Computed values

PET-MAD-S 1.6 (machine-learned potential) gives a sulfur atom occupying a selenium lattice site (next to 1 Hf and 2 Ta) in a sheet of HfTaPtSe₆ (1 of 18 replaced) a substitution energy E_sub of -0.4 eV. r²SCAN+D3(BJ)-ATM+SOC predicts that an ordered Hf₀.₅Ti₀.₅Si(010) slab (space group Pmc2₁) (10.3 Å slab) (remark: doubtful: it includes the strain energy of another functional's geometry) has a surface energy σ of 2.8 J/m2. DFT (r2SCAN) gives a neutral silicon vacancy (site 2 of 10) in SnGeSi₁₀ (space group Cm) (36 atoms per supercell) a calculated occupied-unoccupied gap of 0.000 eV. SevenNet-0 (machine-learned potential) gives a neutral palladium vacancy in face-centered cubic palladium (27 atoms per supercell, pure elements as reference) a defect formation enthalpy ΔH_f of 0.9 eV. In the lab, Pd (Fm-3m) shows a vacancy formation energy of 1.85 eV (by positron annihilation). DFT (r2SCAN) predicts that ordered Zr₀.₅Hf₀.₂₅Ti₀.₂₅O₂ (space group P1) has a ZrTiO₄–ZrHfO₄ mixing energy (Pc endmembers as reference) of 14.48 meV per atom. PBE+D3(BJ) predicts that a freestanding sheet of CdI2-type hafnium(IV) selenide (number of layers: 2) has an energy of cleavage of 0.5 J/m2. DFT-PBE predicts that an Y₃In₂N₅(112̄0) slab (space group R3̄m) (3.4 Å slab) has an E_vac − E_CBM of 3.0 eV. GLLB-SC gives ordered W₀.₅Mo₀.₅SSe (space group Cm) a calculated energy gap of 1.2 eV. Experiment gives W0.5Mo0.5SSe (alloy, P63/mmc) an optical gap of 1.74 eV (nanostructure, UV-Vis absorbance). DFT (LDA) gives a cadmium atom occupying an indium lattice site in ordered In₀.₄Ga₀.₂Al₀.₄Sb (space group Cm) (1 of 6 replaced) (remark: doubtful: it includes the strain energy of another functional's geometry) a substitution energy E_sub of 0.5 eV. PW91 predicts that a CrB-type calcium monosilicide(001) slab (space group Cmcm) (3.9 Å slab) has a work function φ of 2.9 eV. DFT-PBE predicts that an ordered Hf₀.₇₅Zr₀.₂₅N(100) slab (space group Imm2) (6.2 Å slab) has a work function φ of 3.3 eV. DFT (r2SCAN) predicts that full-Heusler Co₂ZrGa (space group Fm3̄m) has a net magnetic moment μ of 0.3 Bohr magnetons per atom. SevenNet-l3i5 (machine-learned potential) predicts that ordered Si₀.₅Ge₀.₅O₂ (space group P6₃mc) has a cell volume per atom of 19 Å³ per atom. DFT-PBEsol gives ordered TiTa₀.₅Nb₀.₅O₄ (space group Pm) a cell volume per atom of 11 Å³ per atom. MACE-MPA-0 (machine-learned potential) gives LiNbO3-type lithium metatantalate a cell volume per atom of 11 Å³ per atom. Experimentally, it has a volume of 10.57 Å³/atom (293 K, diffraction). DFT (r2SCAN) predicts that a neutral molybdenum-on-vanadium antisite defect in MoVS₂Se₂ (space group P6̄m2) (24 atoms per supercell) (remark: doubtful) has a DOS within ~0.4 eV of E_F of 0.289 states/eV per atom and a spin polarisation of the electronic states near the Fermi level of -29.19 %.